Calculated properties

r2SCAN+rVV10 run on BaZrN2 (P4/nmm) finished: low-frequency dielectric constant = 28.4
r²SCAN run on Li2MoO4 (I-42m) finished: low-frequency dielectric constant = 5.2 [observed: Li2MoO4 (R-3): static permittivity = 5.5 (ceramic, at microwave frequency)]
r2SCAN+rVV10 run on Tl2ThSnTe4 (C2/m) finished: low-frequency dielectric constant = 33.3
r2SCAN+rVV10 run on KICl4 (I4/mcm) finished: low-frequency dielectric constant = 6.8
r²SCAN run on BaTaVO6 (Pc) finished: low-frequency dielectric constant = 35.9
HSE run on BeAl2S4 (I-4) finished: low-frequency dielectric constant = 7.2
r2SCAN+rVV10 run on BiAlB2S6 (P1) finished: low-frequency dielectric constant = 8.0
r²SCAN run on KNa2B3O6 (P21/c) finished: low-frequency dielectric constant = 7.1
r²SCAN run on RbTlBr4 (I41/a) finished: low-frequency dielectric constant = 7.5
r2SCAN+rVV10 run on Ba2GeSb4S10 (P42/mbc) finished: low-frequency dielectric constant = 20.2
r2SCAN+rVV10 run on pretulite (ScPO4) finished: low-frequency dielectric constant = 10.8
r²SCAN run on LiZnN (F-43m) finished: low-frequency dielectric constant = 14.7
r2SCAN+rVV10 run on KAuPo2 (P4/mbm) finished: low-frequency dielectric constant = 15.6
r²SCAN run on BaCaF4 (Cmc21) finished: low-frequency dielectric constant = 9.3
HSE run on KBrF2 (R-3m) finished: low-frequency dielectric constant = 5.6
r2SCAN+rVV10 run on Li2ZnSe2 (P2/m) finished: low-frequency dielectric constant = 17.4
r2SCAN+rVV10 run on TlI (Cmcm) finished: low-frequency dielectric constant = 20.4 [observed: static permittivity = 21.2 (polycrystal, 293 K, dielectric measurement at 10 kHz)]
r²SCAN run on CsCaTaO4 (R-3) finished: low-frequency dielectric constant = 6.4
r2SCAN+rVV10 run on MgIn2Se4 (P21/m) finished: low-frequency dielectric constant = 10.3
r²SCAN run on KB2F7 (C2) finished: low-frequency dielectric constant = 4.3
r²SCAN run on Na2ThSb2 (P-3m1) finished: low-frequency dielectric constant = 20.7
r2SCAN+rVV10 run on TlAlS2 (C2/c) finished: low-frequency dielectric constant = 25.4
r2SCAN+rVV10 run on LiBe2F5 (Ccc2) finished: low-frequency dielectric constant = 3.3
r2SCAN+rVV10 run on KPb2SbTe4 (C2/m) finished: low-frequency dielectric constant = 234.9